Computed values

According to r2SCAN meta-GGA, SrNi₃Ir₂ (Cmcm) has an Ir-site V_zz of -12.1 ×10²¹ V/m² and an asymmetry parameter of the electric field gradient at Ir of 0.64.
According to r2SCAN meta-GGA, scheelite-type KTcO₄ (at 300 K) has a frequency below which phonons contribute 50% of κ_L of 46 cm⁻¹ and a frequency below which phonons contribute 90% of κ_L of 368 cm⁻¹.
According to r2SCAN+rVV10 with HSE06 band edges, the tetragonal BiOI (001)/zircon-type HfSiO₄ (110) interface (remark: this method missed its lab check) has a barrier height for electrons going from HfSiO₄ to BiOI of -2.76 eV.
At the r2SCAN meta-GGA level, AuScO₂ (P6₃/mmc) shows an Au-site V_zz of -28.0 ×10²¹ V/m², an asymmetry parameter of the electric field gradient at Au of 0.00, a magnitude of the Au quadrupole coupling constant of 370 MHz and a highest ν_NQR(Au) of 185 MHz.
At the r2SCAN + spin-orbit coupling level, MnFe₂Ga₃ (Cmmm) shows a Mn orbital moment for magnetization along the a axis of 0.015 Bohr magnetons, a Fe orbital moment for magnetization along the a axis of 0.058 Bohr magnetons, an orbital moment μ_L of Mn for b-axis magnetisation of 0.015 Bohr magnetons and an orbital moment μ_L of Fe for b-axis magnetisation of 0.057 Bohr magnetons.
According to r2SCAN with hybrid band edges, amorphous Ca0.7Si0.3O1.11N0.12 on InP (remark: a learned potential made the glass; this method failed its lab check) has a valence band offset (VBO, hole barrier) of 1.272 eV.
According to G0W0@r2SCAN, plus r2SCAN's shift by spin-orbit coupling, roquesite (CuInS₂) (on the r2SCAN structure) has a calculated band gap of 0.97 eV. When CuInS2 (I-42d) is measured, the band gap is 1.5 eV (optical absorption and thermoreflectance).
According to r2SCAN + spin-orbit coupling, Y₂CoC₄ (Ibam) has an orbital moment μ_L of Co for b-axis magnetisation of 0.008 Bohr magnetons.
According to r2SCAN meta-GGA, the 193Ir Mössbauer spectrum of NiIrSi2 (Pmm2) has a quadrupole splitting ΔE_Q of Ir of -2.30 mm/s, an Ir-site V_zz of -13.5 ×10²¹ V/m² and an asymmetry parameter of the electric field gradient at Ir of 0.81.
According to r2SCAN meta-GGA, BaBiO₂I (Cmcm) has an electron polaron effective mass of 1.3 m_0.
According to r2SCAN meta-GGA, La2Pd4GaSb3 (P-4m2) has a B/G of 3.80.
According to r2SCAN meta-GGA, Ba₂Zn (Cmc2₁) has a magnetic moment per atom of 0.00 Bohr magnetons per atom.